1. Ba$_2$AlTaO$_6$ (barium aluminum tantalum oxide) in Fm-3m, cubic, started as Fm-3m: r2SCAN+D3(BJ) G$_{VRH}$ 109.4 GPa, modulus of elasticity (Hill average) 273.4 GPa, c$_{11}$ 280.1 GPa, c$_{12}$ 133.3 GPa, c$_{44}$ 142.8 GPa
2. PbGe2C3 in P3m1: PBEsol c$_{13}$ 56.15 GPa, c$_{33}$ 350.8 GPa, c$_{44}$ 88.92 GPa, Poisson's ratio ν$_H$ in the Hill approximation 0.211, isotropic aggregate V$_P$ 6.059 km/s, speed of sound (shear waves, polycrystal) 3.665 km/s
3. rock-salt GeS in Fm-3m, cubic: HSE06 (remark: doubtful: the gap is so narrow that the bands may be crossed or inverted) calculated minimum direct band gap 0.093 eV; vs observed: GeS (Pnma): smallest direct gap = 1.7 eV (single crystal, 20 K, photoreflectance)
4. CuFeV$_4$O$_{12}$ (copper iron vanadium oxide) in P-1, triclinic, +1% uniaxial strain along [100]: r2SCAN magnetic moment 0.28 μ_B/atom
5. SnCdSSe in P4/mmm, tetragonal, at 3 GPa: LDA N(E) within ~0.2 eV of E$_F$ 0.178 states/eV per atom, mean carrier speed at the Fermi energy 7.828 10⁵ m/s
6. ordered Al$_2$Hf$_{0.5}$Ti$_{0.5}$O$_5$ in Amm2, orthorhombic, -2.4% biaxial strain in the (001) plane: r2SCAN a 9.674 angstrom, cell length b 3.523 angstrom, lattice constant c 9.607 angstrom, calculated density 5.014 g/cc, mean nearest-neighbour distance 1.850 angstrom, smallest first-neighbour distance of oxygen 1.802 angstrom
7. AgYSe$_2$ (silver yttrium selenide) in P3m1, trigonal: SevenNet-l3i5 (machine-learned potential) G$_{VRH}$ 9.14 GPa, modulus of elasticity (Hill average) 25.49 GPa, c$_{11}$ 50.69 GPa, c$_{12}$ 39.93 GPa, c$_{13}$ 32.54 GPa, c$_{33}$ 51.00 GPa
8. MgSnAs$_2$ (magnesium tin arsenide) in P3m1, trigonal: revPBE (remark: without LO-TO splitting) highest-frequency Γ mode without LO–TO splitting 313 cm⁻¹